First-principles data

| Compound | Space group | System | Functional | Remark | Result | experimental value |
|---|---|---|---|---|---|---|
| ordered Hf0.5Zr0.5Si(010) surface | Pmc2_1 | 5.2 Å thick film | DFT (PBEsol) | - | mean density of states in a window of roughly ±0.2 eV centred on EF 1.015 states/eV per atom | - |
| ilmenite-type MnGeO3 | - | Ga incorporated on the Mn sublattice, 1-in-8 replacement | r2SCAN meta-GGA | doubtful: the moment doesn't fit the electron count, so bands are partly filled on this k-mesh | net spin magnetic moment per cell 4.519 μ_B; largest single-site spin moment (m_max) 4.512 μ_B | - |
| CsRbLiInCl6 | F-43m | Ti incorporated on the In sublattice, 1-in-4 replacement | DFT (PBEsol) | doubtful | net spin magnetic moment per cell 0.998 μ_B | - |
| WMo2Si6 | C222 | - | revPBE | - | calculated Eg 0.0 eV | - |
| BiSbS3 | C2/m | - | PBEsol+D3 | doubtful: the gap is so narrow that the bands may be inverted | harmonic average of the effective mass of holes over crystal directions 0.261 m_0 | - |
| ordered Ga0.4Al0.6P0.4As0.6(100) surface | Imm2 | 8.0 Å thick film | DFT (PBEsol) | doubtful: it includes the strain energy of another functional's geometry | surface energy 0.8 J m⁻² | - |
| ordered Hf0.5Zr0.25Ti0.25O2 | C222 | - | r2SCAN meta-GGA | - | excess enthalpy over a mechanical mixture of I-4m2 HfTiO4 and I-4m2 HfZrO4 5.561 meV/atom | - |
| rock-salt MgO(001) surface | - | 4.2 Å thick film | SevenNet-l3i5+D3(BJ) (machine-learned potential) | - | surface energy 1.3 J m⁻² | surface energy 1.2 J/m² ((001) face, extrapolated to 0 K) |
| K | Im-3m | (111) surface, 7.6 Å film | DFT (PBE) | doubtful: the k-mesh, or the interpolation on it, may be too coarse | E_vac − EF 2.2 eV | K (bcc, Im-3m): work function 2.24 eV |
| B1 CdS | - | - | DFT (PBE) | - | average volume per atom 21 Å3/atom | CdS (F-43m): volume 24.81 Å³/atom (diffraction) |
| Sc2Ta2GaAs | F222 | - | PET-OMAD-S (machine-learned potential) | - | G_Hill 81.22 GPa; modulus of elasticity (Hill average) 201.2 GPa | - |
| CuInSSe | R3m | - | DFT (PBE) | - | unit-cell parameter a 4.023 Å; lattice parameter c 20.12 Å; theoretical density 5.112 g/cm³; ⟨dNN⟩ 2.445 Å; shortest interatomic distance d_min 2.341 Å | - |
| ordered Sc0.5Al0.5N(010) surface | C2/m | 4.5 Å thick film | DFT (PBEsol) | - | ⟨dNN⟩ 1.989 Å; film thickness (nucleus to nucleus) 3.037 Å; shortest interatomic distance d_min 1.918 Å | - |
| ordered Ga0.5In0.5Sb | P3m1 | - | DFT-LDA | doubtful | mean density of states in a window of roughly ±0.2 eV centred on EF 0.025 states/eV per atom | - |
| WMoS2Se2 | Pm | sheet, 2 layers | r2SCAN+rVV10 | - | calculated smallest valence-to-conduction band gap at the same k-point 1.045 eV | WMoS2Se2 (alloy, P63/mmc): optical gap 1.74 eV (nanostructure, UV-Vis absorbance) |
| HfTiN | Cmmm | neutral Ti-on-Hf antisite, 24-atom cell, from the pure elements | DFT-LDA | doubtful: it includes the strain energy of another functional's geometry | ΔEf 0.2 eV | - |
| ordered SnSi1.5Ge1.5C(11-20) surface | R3m | 3.7 Å thick film | DFT-LDA | - | conduction band minimum below the vacuum level 4.6 eV | - |
| NiFe | R-3m | neutral Fe-site vacancy, 32 atoms per supercell | DFT (PBE) | - | mean density of states in a window of roughly ±0.4 eV centred on EF 1.113 states/eV per atom; spin polarisation near the Fermi level -54.28 %; net spin magnetic moment per cell 49.1 μ_B; largest single-site spin moment (m_max) 2.602 μ_B | - |
| Mg3CdH5F3 | Amm2 | - | DFT (PBE) | doubtful: it includes the strain energy of another functional's geometry | excess enthalpy over a mechanical mixture of Cmmm Mg3CdF8 and Cmmm Mg3CdH8 -37.16 meV/atom | - |
| Au2In3Sn | R-3m | Cd incorporated on the Au sublattice (next to 5 In and 3 Sn), 8.33% Cd doping | DFT (PBEsol) | - | mean density of states in a window of roughly ±0.4 eV centred on EF 0.336 states/eV per atom | - |
| ordered Hf0.25Ti0.75Si2 | Amm2 | neutral Si-site vacancy (next to 2 Hf, 4 Si and 2 Ti), 36 atoms per supercell | DFT-LDA | - | mean density of states in a window of roughly ±0.4 eV centred on EF 0.303 states/eV per atom | - |
| ordered TiSTe0.25Se0.75 | - | P incorporated on the Se sublattice in a sheet, 1-in-9 replacement | DFT (PBEsol) | doubtful | substitution energy 1.5 eV | - |
| anatase-type ZrO2(001) surface | - | 8.1 Å thick film | DFT (PBE) | - | ionization potential (IP) 5.9 eV | - |
| ordered In0.5Ga0.5Se0.5Te0.5 | P3m1 | 2D slab, 1 layer thick | HSE06 hybrid DFT | - | calculated Eg 2.5 eV | - |